crystal & space group & case & method & remark & result & lab value \\
\hline
trigonal SiBiS3 & P-31m & - & DFT (LDA) & - & second-order elastic constant C13 12.69 GPa; second-order elastic constant C33 34.86 GPa; second-order elastic constant C44 8.53 GPa; Poisson's ratio (Voigt–Reuss–Hill average) 0.302 & - \\
tetragonal InGa2AlAs4 & I-4 & - & DFT-r2SCAN & - & calculated E_g 1.10 eV & - \\
MoSi2-type Ti2Zn & I4/mmm & - & DFT-PBEsol & - & average volume per atom 15.7 A^3/atom & - \\
tetragonal BeO (beryllium oxide) & P4_2/mnm & +1.5% biaxial strain in the (110) plane & Tersoff (force field) & - & strain energy E_s 4.542 meV atom⁻¹; mean in-plane stress σ_∥ (positive = tensile) 5.635 GPa & - \\
hexagonal MoP (molybdenum phosphide) & P-6m2 & +2% biaxial strain in the (11-20) plane, other dimensions held & DFT-r2SCAN & without LO-TO splitting & top zone-centre optical mode 386 cm-1 & unstrained MoP (P-6m2): highest zone-centre phonon = 409 cm⁻¹ (single crystal, Raman at room temperature) \\
SnGe6Si & P3m1 & - & PET-MAD-S 1.6 (machine-learned potential) & - & formation energy 0.06 eV/atom & - \\
Ga3Al2BAs6 & P3m1 & -0.8% biaxial strain in the (0001) plane & GFN1-xTB (tight binding) & without LO-TO splitting & top zone-centre optical mode 587 cm-1 & - \\
Cd2MnI2Cl4 & C2/m & - & optPBE-vdW & - & average volume per atom 30.1 A^3/atom & - \\